According to HSE06, orthorhombic W2IrNi in Pmmm, #47 has a computed energy band gap of 0.00 eV. At the LDA level, cubic CaAlF6 in Fm-3m, #225 shows a DOS within ~0.2 eV of EF of 1.283 states/eV per atom. According to PBEsol, tetragonal LiAgB2Te4 in I-4, #82 has a direction-averaged hole mass mh (harmonic mean) of 0.317 mₑ, a Voigt–Reuss–Hill shear modulus of 22.01 GPa, an E_VRH of 58.27 GPa, a C11 of 84.26 GPa and a C12 of 38.04 GPa. At the r²SCAN-L level, orthorhombic tridymite (SiO2) in C222_1, #20 (at 4.5 GPa) shows a V/N of 12.6 Å³ per atom. In the lab, SiO2 (C2221) at ambient pressure shows a volume of 15.08 Å³/atom (diffraction).